Within r²SCAN, SrSnO3 (strontium tin oxide) (Cmcm) is found to have an atomic volume of 13.2 Å³ per atom. Measurements on SrSnO3 (Pnma) find a volume of 13.13 Å³/atom (diffraction).

TiMoN2 (titanium molybdenum nitride) (R-3m) was studied in PBE, where its atomic volume equals 9.9 Å³ per atom.

Within PET-MAD-S 1.6 (machine-learned potential), ordered Sn0.25Si0.25Ge0.5 (R3m) (-1% biaxial strain in the (0001) plane) is found to have an atomic volume of 24.7 Å³ per atom.

Within PET-OMat-S+D3(BJ) (machine-learned potential), thortveitite-type Y2Si2O7 is found to have an atomic volume of 13.1 Å³ per atom. Measurements on it find a volume of 12.91 Å³/atom (100 K, diffraction).

AlB3As4 (Imm2) (at 4.5 GPa) was studied in r2SCAN+D3(BJ), where its atomic volume equals 15.1 Å³ per atom.

Pd (Fm-3m) (+1% uniaxial strain along [111]) was studied in GFN1-xTB (tight binding), where its atomic volume equals 15.9 Å³ per atom. Experimentally, unstrained Pd (Fm-3m) has a volume of 14.75 Å³/atom (diffraction).

Within GFN1-xTB (tight binding), Ga2AlP3 (Cmc21) (Cmc21 order with 44% unlike pairs) is found to have an atomic volume of 22.1 Å³ per atom.

Within GFN1-xTB (tight binding), zinc-blende InP (F-43m) is found to have an atomic volume of 26.7 Å³ per atom. In experiments on it, the volume is 25.27 Å³/atom (diffraction).

TiWC (titanium tungsten carbide) (P3m1) was studied in PBEsol, where its atomic volume equals 12.3 Å³ per atom.

Within PET-MAD-S 1.6+D3(BJ) (machine-learned potential), Hf3S4Se2 (P3m1) is found to have an atomic volume of 23.2 Å³ per atom.

Within PBE, ZrO2 (P42/nmc) (at 2.5 GPa) is found to have an atomic volume of 11.4 Å³ per atom. Experiment gives ZrO2 (P42/nmc) at ambient pressure a volume of 11.13 Å³/atom (diffraction).

Within PBEsol, Cu8O3S (P-42m) (+2% uniaxial strain along [110]) is found to have an atomic volume of 14.0 Å³ per atom.

double perovskite Cs2NaScCl6 (Fm-3m) was studied in PBE, where its atomic volume equals 30.3 Å³ per atom.

CoAuAs2S2 (P21) (-1.5% biaxial strain in the (010) plane) was studied in PBE, where its atomic volume equals 17.0 Å³ per atom.

Within GFN1-xTB (tight binding), wurtzite InN (P63mc) is found to have an atomic volume of 17.4 Å³ per atom. Measurements on it find a volume of 15.39 Å³/atom (diffraction).

Within GFN1-xTB (tight binding), Al5NP2As2 (R3m) is found to have an atomic volume of 19.7 Å³ per atom.

ZrMoN2 (P-6m2) (+3% biaxial strain in the (0001) plane) was studied in PBEsol, where its atomic volume equals 11.4 Å³ per atom.

rock-salt TiN (Fm-3m) (at 10 GPa) was studied in PBE, where its atomic volume equals 9.3 Å³ per atom. Measurements on TiN (Fm-3m) at ambient pressure find a volume of 9.49 Å³/atom (diffraction).

eta2-AlCu (C2/m) (+2.4% biaxial strain in the (001) plane) was studied in PET-OMat-S (machine-learned potential), where its atomic volume equals 14.3 Å³ per atom. Experiment gives unstrained AlCu (C2/m) a volume of 14.03 Å³/atom (diffraction).

Within PBE, Li2NbBiO6 (lithium niobium bismuth oxide) (R-3) is found to have an atomic volume of 11.6 Å³ per atom.

Au4C3 (gold carbide) (R-3m) (at 5 GPa) was studied in PBE, where its atomic volume equals 14.3 Å³ per atom.

ZnPb2SnO5 (zinc lead tin oxide) (P3m1) was studied in rev-vdW-DF2, where its atomic volume equals 16.0 Å³ per atom.

wurtzite GaAs was studied in PBE, where its atomic volume equals 23.7 Å³ per atom. Experiment gives GaAs (F-43m) a volume of 22.59 Å³/atom (diffraction).

Within PW91, Fe3Sn intermetallic (Pm-3m) is found to have an atomic volume of 13.8 Å³ per atom. In experiments on Fe3Sn (P63/mmc), the volume is 13.98 Å³/atom (diffraction).

β-AlCo was studied in r²SCAN, where its atomic volume equals 11.2 Å³ per atom.

Within SevenNet-l3i5+D3(BJ) (machine-learned potential), Pb3ZrTi2O9 (lead zirconium titanium oxide) (Pm) (-0.8% biaxial strain in the (010) plane) is found to have an atomic volume of 13.4 Å³ per atom.

Within PBE, Zr2CN (R-3m) is found to have an atomic volume of 12.6 Å³ per atom.

Within r²SCAN, CoNi3Si8 (cobalt nickel silicide) (Pmmm) is found to have an atomic volume of 12.8 Å³ per atom.

Tl3Mg intermetallic (P63/mmc) was studied in LDA, where its atomic volume equals 25.2 Å³ per atom.

Within PBE, CuAlTe2 (copper aluminum telluride) (I-42d) (-1.2% uniaxial strain along [110]) is found to have an atomic volume of 27.9 Å³ per atom.

HfSSe (P3m1) (+1% biaxial strain in the (0001) plane) was studied in LDA, where its atomic volume equals 22.0 Å³ per atom.

SD-Li2PNO2 (+3% biaxial strain in the (010) plane) was studied in revPBE+D3(BJ), where its atomic volume equals 9.8 Å³ per atom.